Calculated properties

We ran DFT (LDA) on CdAs2 (I4122) (-0.8% uniaxial strain along [001]) and found that its calculated E_g^dir is 0.849 eV.

We ran rev-vdW-DF2 on K4H4TeS3 (P1) (remark: doubtful: it includes the strain energy of another functional's geometry) and found that its mixing energy relative to KHTe and KHS in the P1 structure is 9.389 meV per atom.

We ran r²SCAN+SOC on Al₃NP₂ (C222) and found that its m_e* is 0.25 m₀.

When Sc₄InAl (P6̄m2) is calculated with DFT (PBEsol), the DOS within ~0.2 eV of E_F is 1.379 states/eV per atom, the isotropic shear modulus μ (Hill approximation) is 44.96 GPa, the E_Hill is 112.1 GPa, the elastic constant C11 is 138.1 GPa, the elastic constant C12 is 63.83 GPa and the elastic constant C13 is 30.37 GPa.

When Pb₂MgSnS₄ (P2/m) is calculated with HLE17, the m_e* is 0.24 m₀.

When SrMgAl4 (Cmmm) is calculated with hybrid DFT (HSE06), the mean atomic volume is 22 Å3/atom.

We ran DFT (r2SCAN) on ScNb₂B₄ (Immm) and found that its DOS within ~0.2 eV of E_F is 0.216 states/eV per atom.

When CaCu3Si (I4mm) is calculated with DFT (PBEsol), the resistivity–mean free path product in the basal plane is 11.31 10⁻¹⁶ Ω m², the bulk resistivity × MFP, c direction is 11.05 10⁻¹⁶ Ω m², the ν_VRH is 0.372, the longitudinal wave speed c_L in a polycrystal is 4.893 km/s, the transverse elastic wave velocity in the polycrystal is 2.207 km/s and the Debye temperature Θ_D from the average sound velocity is 294.8 K.

When HfTi2PtAu2Al3 (Amm2) is calculated with DFT (r2SCAN), the electrical resistivity at 300 K is 63 uOhm cm.

We ran PET-OMat-S+D3(BJ) (machine-learned potential) on beta-MgCl2 (P-3m1) and found that its mean atomic volume is 22 Å3/atom. In experiments on MgCl2 (P-3m1), the volume is 22.68 Å³/atom (diffraction).

When NbCoMo₄ (Cmm2) ((001) in-plane biaxial strain of +2.4%, no out-of-plane cell relaxation) is calculated with DFT (PBEsol) (remark: without LO-TO splitting), the top zone-centre optical mode is 251 cm⁻¹.

When Al₅PBi₂Sb₂ (Imm2) is calculated with optB86b-vdW (remark: doubtful: it includes the strain energy of another functional's geometry), the formation energy from the elements is -0.1 eV atom⁻¹.

When zinc cyanamide (R3̄m) is calculated with DFT (LDA) (remark: doubtful: it includes the strain energy of another functional's geometry), the formation energy from the elements is -0.3 eV atom⁻¹.

When RbTaF₃ (Pm3̄m) is calculated with hybrid DFT (HSE06) (remark: doubtful: the cells may be in different spin or electronic states, so their differences needn't come from the stated change), the highest Γ-point phonon frequency of the simulation cell is 432.4 cm⁻¹.

When Pb₃Sn₃Se₂Te₄ (C2/m) (+1.5% (010) biaxial strain) is calculated with DFT (r2SCAN), the lowest ω_opt(Γ) (< 0 if imaginary) is -46.25 cm⁻¹.

When LaAuSi (Pmma) is calculated with DFT (r2SCAN), the electron-phonon interaction constant lambda is 0.636 and the electron mean free path λ (300 K) is 4.079 nm.

When Al₅N₂As₃ (R3m) (at the lattice parameters of Ga₅N₂As₃) is calculated with DFT (PBEsol) (remark: without LO-TO splitting), the top zone-centre optical mode is 654 cm⁻¹.

We ran DFT (r2SCAN) on A15 trichromium silicide (-1.2% (001) biaxial strain) and found that its lowest ω_opt(Γ) (< 0 if imaginary) is 224.9 cm⁻¹.

When AlBNAs (R3m) is calculated with WC (remark: doubtful: it includes the strain energy of another functional's geometry), the formation energy from the elements is -0.6 eV atom⁻¹.

When Pb₃SnSe₃Te (R3m) is calculated with DFT (PBEsol), the elastic constant C44 is 46.86 GPa, the ν_VRH is 0.261, the longitudinal wave speed c_L in a polycrystal is 3.361 km/s, the transverse elastic wave velocity in the polycrystal is 1.911 km/s and the Debye temperature Θ_D from the average sound velocity is 205.8 K.

We ran DFT (r2SCAN) on Mo4B2SnGe (P-6m2) and found that its formation energy from the elements is -0.2 eV atom⁻¹.

When VCo₂Zn (P4/mmm) (+3% shear, axes [110] and [001]) is calculated with DFT (r2SCAN) (remark: without LO-TO splitting), the top zone-centre optical mode is 295 cm⁻¹.

When TiTa₂Cr (P4/mmm) is calculated with hybrid DFT (HSE06) (remark: without LO-TO splitting), the top zone-centre optical mode is 253 cm⁻¹.

We ran bond-order (force field) on wurtzite zinc telluride (+2% (112̄0) biaxial strain) and found that its strain energy per atom is 6.026 meV per atom and its mean in-plane stress (negative in compression) is 1.721 GPa.